Task: estimate the DFT (LDA) result for Ta3Sn [Pm-3n] (+2.4% biaxial strain in the (001) plane).
Answer: mean density of states in a window of roughly ±0.2 eV centred on EF 1.067 states/eV per atom

Task: estimate the DFT-PBE result for KLaHfTiO6 [Pmm2].
Answer: calculated bandgap 2.3 eV

Q: What does GFN1-xTB (tight binding) give for ZrSi7C8 [P3m1]?
A: The C44 is -198.8 GPa.

Q: What does DFT-r2SCAN give for K2P4S7 [C2/c]?
A: The crystal density is 2.125 g/cc, the mean nearest-neighbour distance is 2.268 angstrom, the a is 9.901 angstrom, the cell length b is 7.676 angstrom, the lattice parameter c is 17.54 angstrom and the conventional unit-cell parameter β is 90.05 °.

Q: What does DFT-PBEsol give for silicon dioxide [Ama2] ((100) biaxial strain, ε = +1%)?
A: The a is 8.347 angstrom, the cell length b is 8.948 angstrom, the lattice parameter c is 5.078 angstrom, the crystal density is 2.104 g/cc, the mean nearest-neighbour distance is 1.619 angstrom and the shortest Si–neighbor distance in the first coordination shell is 1.618 angstrom.
Measurements on unstrained SiO2 (amorphous) find a density of 2.27 g/cm³ (300 K).

Q: What does DFT-PBEsol give for GdRu2Ge2 [I4/mmm] ((001) in-plane biaxial strain of +1%, no out-of-plane cell relaxation)?
A: The magnetization M is 1.4 μ_B/atom.
In the lab, unstrained GdRu2Ge2 (I4/mmm) shows a saturation moment per atom of 1.4 μB (in a saturating field, 2 K, vibrating-sample magnetometry).

Task: estimate the rev-vdW-DF2 result for TaPtSe2Te2 [P3m1].
Answer: mean density of states in a window of roughly ±0.2 eV centred on EF 0.489 states/eV per atom

Q: What does r2SCAN+rVV10 give for CaTi4S8 [R-3m] (remark: doubtful: it includes the strain energy of another functional's geometry)?
A: The formation energy per atom is -1.8 eV/atom.